Q: What does HSEsol give for a neutral Cr-on-Mn antisite in MnCr2O4 in Fd-3m (28-atom cell) (remark: doubtful)?
A: The computed widest gap near the Fermi level is 2.373 eV.
When undoped MnCr2O4 (Fd-3m) is measured, the band gap is 2.5 eV (single crystal, 10 K, optical conductivity onset from reflectivity).

Q: What does DFT (LDA) give for B1 PbTe?
A: The computed widest gap near the Fermi level is 0.631 eV and the computed gap between filled and empty levels is 0.631 eV.
Measurements on it find a band gap of 0.29 eV (cubic, 300 K).

Q: What does DFT-PBE give for Cd₃S₂Se in P3m1?
A: The computed widest gap near the Fermi level is 0.752 eV and the computed gap between filled and empty levels is 0.752 eV.

Task: estimate the DFT-PBEsol result for the neutral tellurium self-interstitial in CdGdCsTe₃ in Cmcm (36 atoms/cell) (remark: doubtful).
Answer: computed widest gap near the Fermi level 0.716 eV and computed gap between filled and empty levels 0.716 eV

Task: estimate the HSE06@PBE result for CdSrF₄ in R3̄m.
Answer: computed widest gap near the Fermi level 6.274 eV and computed gap between filled and empty levels 6.274 eV

Task: estimate the PBEsol0 result for carbon incorporated on the nitrogen sublattice (site 4 of 4) in Sn₃N₄ in P31c (1 of 16 replaced).
Answer: computed widest gap near the Fermi level 2.197 eV, computed gap between filled and empty levels 2.197 eV, net spin moment of the cell 1 μB and largest spin moment on one atom 0.545 μB
Measurements on undoped Sn3N4 (γ, spinel, Fd-3m) find a band gap of 1.55 eV.

Q: What does DFT-HSE06 give for nitrogen incorporated on the oxygen sublattice in TaAlPbBaO₆ in I4̄m2 (1 of 18 replaced)?
A: The computed widest gap near the Fermi level is 2.483 eV, the computed gap between filled and empty levels is 0.000 eV, the net spin moment of the cell is 1 μB and the largest spin moment on one atom is 0.718 μB.

Q: What does HSE06@PBE give for Mo₂SSeTe₂ in Cm?
A: The computed widest gap near the Fermi level is 0.961 eV and the computed gap between filled and empty levels is 0.961 eV.

Q: What does DFT (LDA) give for tin incorporated on the indium sublattice (site 2 of 2) in GaIn₂P₃ in P3m1 (1 of 8 replaced)?
A: The computed widest gap near the Fermi level is 0.561 eV and the computed gap between filled and empty levels is 0.000 eV.

Task: estimate the HSE06@PBE result for a neutral sulfur monovacancy in zincblende ZnS (32 atoms/cell).
Answer: computed widest gap near the Fermi level 3.005 eV and computed gap between filled and empty levels 3.005 eV
As measured, undoped ZnS (zincblende, F-43m) has a band gap of 3.8 eV (direct).

Q: What does r²SCAN+rVV10 give for W2SeTe3 in P3m1?
A: The computed widest gap near the Fermi level is 0.848 eV and the computed gap between filled and empty levels is 0.848 eV.

Q: What does HSE06@PBE give for arsenic incorporated on the antimony sublattice in PbSb2O6-type CaSb₂O₆ in P3̄1m (1 of 16 replaced)?
A: The computed widest gap near the Fermi level is 4.803 eV and the computed gap between filled and empty levels is 4.803 eV.
As measured, undoped CaSb2O6 (layered structure, P-31m) has a band gap of 3.6 eV.

Task: estimate the GFN1-xTB (tight binding) result for boron incorporated on the carbon sublattice in SiC in Imm2 (biaxial ε_∥ = +2.25% on (110), doping level 1/16).
Answer: computed widest gap near the Fermi level 1.562 eV and computed gap between filled and empty levels 0.000 eV
Measurements on undoped SiC (4H, P63mc) find a band gap of 3.2 eV (indirect).

Task: estimate the B3LYP result for AlScO₃ in R32.
Answer: computed widest gap near the Fermi level 6.515 eV and computed gap between filled and empty levels 6.515 eV

Task: estimate the DFT-PBE result for a neutral arsenic monovacancy (site 2 of 4) in Al₄GaPAs₄ in R3m (40 atoms/cell).
Answer: computed widest gap near the Fermi level 0.217 eV and computed gap between filled and empty levels 0.000 eV

Task: estimate the HSE06@PBE result for a neutral Se vacancy (site 2 of 2) in Cd2ZnS2Se in P3m1 (36-atom cell) (remark: doubtful).
Answer: computed widest gap near the Fermi level 1.904 eV

Q: What does PBE0 give for InTl₂LiF₆ in Fm3̄m?
A: The computed widest gap near the Fermi level is 5.933 eV and the computed gap between filled and empty levels is 5.933 eV.

Q: What does DFT-HSE06 give for nitrogen incorporated on the oxygen sublattice (next to 3 Ga) in ZnGaAlO₄ in R3m (doped with 25% nitrogen)?
A: The computed widest gap near the Fermi level is 1.466 eV, the computed gap between filled and empty levels is 1.027 eV, the net spin moment of the cell is 1 μB and the largest spin moment on one atom is 0.572 μB.

Q: What does DFT-PBEsol give for phosphorus incorporated on the sulfur sublattice (site 2 of 6) in Zn₃CdS₃Se in Cm (doped with 8.33% phosphorus)?
A: The computed widest gap near the Fermi level is 1.105 eV and the computed gap between filled and empty levels is 0.000 eV.

Task: estimate the rSCAN result for In₄Se₃S in P3m1.
Answer: computed widest gap near the Fermi level 0.898 eV and computed gap between filled and empty levels 0.898 eV

Q: What does DFT-PBE give for neutral hydrogen at an interstitial site in Na₂Si₂Se₅ in Cmcm (36 atoms/cell)?
A: The computed widest gap near the Fermi level is 2.523 eV and the computed gap between filled and empty levels is 0.000 eV.

Task: estimate the DFT (LDA) result for a neutral oxygen monovacancy in Mg₂SiO₄ in Fd3̄m (28 atoms/cell).
Answer: computed widest gap near the Fermi level 2.492 eV and computed gap between filled and empty levels 2.492 eV
Experiment gives undoped Mg2SiO4 (forsterite, Pnma) an optical gap of 7.5 eV (single crystal, onset of absorption, possibly excitonic, band gap may be higher, optical transmission).

Q: What does DFT-PBEsol give for tantalum incorporated on the hafnium sublattice in a sheet of ZrHfS₄ (doped with 16.7% tantalum)?
A: The computed widest gap near the Fermi level is 0.977 eV and the computed gap between filled and empty levels is 0.000 eV.

Task: estimate the HSE06@PBE result for a neutral O vacancy (next to 1 Cd, 1 Ga and 2 In) in CdInGaO4 in Imma (28-atom cell).
Answer: computed widest gap near the Fermi level 0.974 eV and computed gap between filled and empty levels 0.974 eV